TaMnC (space group P-62m)
functional: GGA-PBEsol
mean atomic volume: 10.3 Å3/atom

CH4N2Se (space group Pnma)
functional: HSE06+D3
crystallographic density D_x: 2.095 g/cm^3
average nearest-neighbor distance: 1.160 Å
a: 7.743 Å
lattice parameter b: 8.827 Å
c lattice constant: 5.706 Å
mean first-shell distance ⟨R⟩ for the Se site: 1.869 Å

C6H3Cl2NO2 (space group P21/m), under 4 GPa pressure
functional: PBEsol+D3
m_h* (harmonic average over directions): 3.322 m₀

C6H5N3OS (space group P21), at 4 GPa
functional: r²SCAN+D3(BJ)
mean atomic volume: 8.7 Å3/atom
measured: C6H5N3OS (P21) at ambient pressure: volume = 10.86 Å³/atom (diffraction)

Sn3Pb3C4Ge2 (space group Pmm2)
functional: DFT-LDA
N(E) within ~0.4 eV of E_F: 0.152 states/eV per atom

C24H28N2O4 (space group C2/c)
functional: vdW-DF-cx
calculated energy band gap: 1.69 eV

Ag2MgSnS4 (space group Ama2)
functional: SevenNet-l3i5 (machine-learned potential)
G_VRH: 13.97 GPa
E_Hill: 38.30 GPa
ν_VRH: 0.371
longitudinal sound velocity v_l (polycrystalline): 4.073 km s⁻¹
isotropic aggregate V_S: 1.845 km s⁻¹
θ_D from elastic constants: 212.8 K

YRu2NiGa4 (space group R-3m)
functional: PBEsol+DMFT
calculated energy band gap: 0.00 eV

Ti2CrCoPt2Al2 (space group Pmmm)
functional: PBEsol+DMFT
maximum long-time d-shell magnetic moment in the paramagnetic phase: 0.512 μB
largest instantaneous d-electron local moment: 1.854 μB
QP mass enhancement: 1.549

ZrTi2PdNi3P4 (space group Pm), +3% equibiaxial strain in (001)
functional: GGA-PBEsol
N(E) within ~0.4 eV of E_F: 0.476 states/eV per atom
E_strain: 20.95 meV/atom
average in-plane stress (tensile positive): 7.809 GPa

BaSrZn2 (space group R3m)
functional: GGA-PBEsol
lowest Γ-point phonon frequency excluding acoustic modes (imaginary reported as negative): 60.99 cm^-1

Na3SeO4F (space group I4/mcm)
functional: SevenNet-0 (machine-learned potential)
bulk modulus K: 31 GPa

Ir2Al3 (space group I4/mmm)
functional: r²SCAN
crystallographic density D_x: 11.13 g/cm^3
average nearest-neighbor distance: 2.580 Å
a: 3.159 Å
average Ir-site bond length (8 nearest neighbors): 2.620 Å

Ta2MoGe2Si4 (space group C2), under 6 GPa pressure
functional: r²SCAN
N(E) within ~0.2 eV of E_F: 0.289 states/eV per atom

Ti6CuGa2 (space group P-62m), keeping the Sc6CuGa2 lattice
functional: r²SCAN
N(E) within ~0.2 eV of E_F: 1.378 states/eV per atom

BiNbO4 (space group C2/c)
functional: r²SCAN
heat of formation: -2.34 eV atom⁻¹

GaVO4 (space group Cmmm), on the lattice of GaTaO4
functional: DD-RSH-CAM
calculated lowest direct bandgap: 2.237 eV

C5FeS5 (space group C2/c)
functional: rMGGAC
remark: doubtful
electron effective mass m*: 3.47 m₀

Ca3SeTe2 (space group P-3m1)
functional: rSCAN
m_h* (harmonic average over directions): 0.383 m₀

Sr3Pb2O7 (space group I4/mmm)
functional: GGA-PBEsol
mean atomic volume: 15.6 Å3/atom

SrLa2NbO6 (space group R-3)
functional: SevenNet-l3i5 (machine-learned potential)
mean atomic volume: 16.0 Å3/atom

CSe2 (space group Pa-3), at 1.5 GPa
functional: GW (G₀W₀@PBE)
calculated energy band gap: 3.68 eV

MnNi5Ga2 (space group I4/mmm)
functional: MACE-MPA-0 (machine-learned potential)
remark: not the ground state
single-crystal elastic constant C11: 294.9 GPa
single-crystal elastic constant C12: 41.35 GPa
single-crystal elastic constant C13: 153.5 GPa
single-crystal elastic constant C33: 199.5 GPa
single-crystal elastic constant C44: 106.5 GPa

MgIn2 (space group I4/mmm), +3% [110] uniaxial strain
functional: vdW-DF-cx
lowest Γ-point phonon frequency excluding acoustic modes (imaginary reported as negative): 43.40 cm^-1

C12H12Cl4CuN2 (space group P-1)
functional: rVV10
mean atomic volume: 11.3 Å3/atom
measured: volume = 11.58 Å³/atom (273 K, diffraction)

Ge2Bi2S5 (space group Cm)
functional: HSE
mean atomic volume: 25.5 Å3/atom

InWN3 (space group Pmc21), +1% equibiaxial strain in (001)
functional: r²SCANh
calculated energy band gap: 1.76 eV

Sc4ZrS (space group C2/c), under 1 GPa pressure
functional: r²SCAN
N(E) within ~0.4 eV of E_F: 0.947 states/eV per atom

HfTi2Se6 (space group C2/m), -0.8% biaxial strain in the (001) plane
functional: r²SCAN
E_strain: 0.839 meV/atom
average in-plane stress (tensile positive): -0.603 GPa

PuCd3 (space group Pm-3m)
functional: TM
remark: not the ground state
calculated energy band gap: 0.00 eV

CuCdAlO3 (space group Cm)
functional: r²SCAN
heat of formation: -1.78 eV atom⁻¹

C6H4BCl3N2Se (space group C2/m), under 4.5 GPa pressure
functional: rVV10
electron effective mass m*: 2.29 m₀